Crystal, Space group, System, measured, Functional, Remark, Result
trigonal LiMnAlF₆, "P321, No. 150", temperature: 300, -, "Boltzmann equation in PET-OMat, on a structure that the potential relaxed and DFT didn't", -, "mean width of the phonons, as a share of their frequency, at 300 K by the Boltzmann equation in a learned potential 3.92 %; share of the lattice thermal conductivity that is tunnelling between modes at 300 K by the Boltzmann equation in a learned potential 24.49 %; share of the heat-carrying phonons' scattering that is by four-phonon collisions at 300 K by the Boltzmann equation in a learned potential 7.1 %; free path beyond which half of the heat is carried at 300 K by the Boltzmann equation in a learned potential 16.7 nm"
hexagonal Li₄Pd₃Pt, "P6̄m2, No. 187", -, -, DFT-r2SCAN, -, volume 13.7 Å³ per atom
hexagonal YMnCo₄, "P6₃mc, No. 186", -, -, DFT-PBEsol, -, phonon-limited resistivity at 300 K along the best direction 55.13 μΩ cm; mean spin polarisation of a current that phonons alone scatter 59 %; size of the mean spin polarisation of a current that phonons alone scatter 59 %; largest spin polarisation along any direction of a current that phonons alone scatter 64 %
trigonal KMnHTe, "P3m1, No. 156", -, -, r²SCAN+rVV10, -, density 3.60 g/cm³; energy above competing phases 88 meV/atom; cohesive energy 2.91 eV/atom
Ba2Zn5O7, Cmc21, -, -, DFT-r2SCAN, -, net moment 0.00 μB per atom
tetragonal TaNb₂Ga, "P4₂/mmc, No. 131", -, -, DFT-r2SCAN, -, energy of formation -0.20 eV per atom
orthorhombic YZrTaN₄, "Pnma, No. 62", -, -, DFT-PBEsol, -, bulk modulus 153 GPa
orthorhombic Zr₆WRe₂(010) surface, "Cmcm, No. 63", -, -, DFT-r2SCAN, -, work function 2.75 eV
hexagonal Sc₂HfB₆, "P6/mmm, No. 191", -, -, DFT-r2SCAN, -, density 6.15 g/cm³; energy above competing phases 5 meV/atom; cohesive energy 6.69 eV/atom; states at Fermi level 0.24 per eV per atom
tetragonal MgSiN₂, "P4₁2₁2, No. 92", -, -, a fit to the RPA's screening (on r²SCAN's bands), -, inverse range of the screening 1.39 Å⁻¹
trigonal Hf(SeO₃)₂, "P3̄, No. 147", -, -, r²SCAN+rVV10, without LO-TO splitting, top optical phonon 943 cm⁻¹
tetragonal Tl₂CuO₄, "I4₁/a, No. 88", -, -, r²SCAN+U, -, energy of formation -0.71 eV per atom
tetragonal TaOBr₃, "P4₂/mnm, No. 136", -, -, r²SCAN+rVV10, -, density 5.63 g/cm³; energy above competing phases -8 meV/atom; cohesive energy 4.78 eV/atom
trigonal Tl₃InSb₂Te₂Se₄(112̄0) surface, "P3m1, No. 156", -, -, DFT-r2SCAN, -, surface energy 0.30 J/m²
hexagonal Mg₂Hg, "P6₂22, No. 180", -, Mg2Hg (Pnma): volume = 21.05 Å³/atom (diffraction), DFT-r2SCAN, -, volume 21.0 Å³ per atom
trigonal Sr₂BiCoTi₂O₉, "P3̄m1, No. 164", -, -, DFT-HSE06, -, calculated least direct gap 3.65 eV; calculated band gap with spin-orbit coupling 3.08 eV